DFT results

ZnSnSb2 [I-42d], -2% biaxial strain in the (110) plane / GGA-PBEsol / cell volume per atom 30.2 Å3/atom
C3H6N8 [P-1], pressurized to 4 GPa / rVV10 / cell volume per atom 7.5 Å3/atom; vs measured: C3H6N8 (P-1) at ambient pressure: volume = 8.57 Å³/atom (150 K, diffraction)
CoFeTi10 [I4/mmm] / r²SCAN / cell volume per atom 15.8 Å3/atom
Zr2RuSi2 [Immm] / GGA-PBEsol / cell volume per atom 16.4 Å3/atom
Fe3Ir [P4/mmm], (001) in-plane biaxial strain of +1.2% / PET-OMat-S (machine-learned potential) / cell volume per atom 12.9 Å3/atom
Ca2HgPt2 [Immm] / vdW-DF3-opt2 / cell volume per atom 22.0 Å3/atom
Rh7In [Fm-3m] / GGA-PBEsol / cell volume per atom 14.1 Å3/atom
CdZn3O4 [P-4m2] / HSE / cell volume per atom 13.0 Å3/atom
ZrGe2 [I4/mmm] / OFR2 / cell volume per atom 17.9 Å3/atom; vs measured: ZrGe2 (Cmcm): volume = 17.78 Å³/atom (diffraction)
Ag3AuHg2O8 [P-1], +2% [100] uniaxial strain / HSE / cell volume per atom 13.0 Å3/atom
MgS2Sr [Pmmn] / GGA-PBEsol / cell volume per atom 22.8 Å3/atom
Hg2Mn2SeTe3 [P3m1] / r²SCAN / cell volume per atom 32.4 Å3/atom
Ag2AuPdSn6 [P2], -1.6% [100] uniaxial strain / r²SCAN / cell volume per atom 23.4 Å3/atom
Zr8OsRu [P-1], +0.8% uniaxial strain along [001] / HSE / cell volume per atom 20.8 Å3/atom
NiCu4 [P42/m] / MACE-MPA-0 (machine-learned potential) / cell volume per atom 11.8 Å3/atom
Be3MgSeTe3 [Amm2] / r²SCAN / cell volume per atom 24.0 Å3/atom
FeHfNiSi2 [Cccm] / r²SCAN / cell volume per atom 13.3 Å3/atom
Ag2Al3 [I4/mmm] / GGA-PBEsol / cell volume per atom 16.6 Å3/atom
alpha-GeSe [Pnma] / rev-vdW-DF2 / cell volume per atom 23.6 Å3/atom; vs measured: volume = 22.91 Å³/atom (diffraction)
Co2Fe6MnNi [P4mm], ordering with P4mm symmetry, 0% of pairs unlike / GGA-PBEsol / cell volume per atom 10.9 Å3/atom
Co5Fe [Cmmm] / r²SCAN / cell volume per atom 11.0 Å3/atom
Ag3Ba2LiSn4 [P-4m2] / r²SCAN / cell volume per atom 26.8 Å3/atom
BaO3Sn2 [C2/c], pressurized to 2 GPa / MS1 / cell volume per atom 20.2 Å3/atom
CdPb2S4Sn [C2/m] / PET-OMat-S (machine-learned potential) / cell volume per atom 25.0 Å3/atom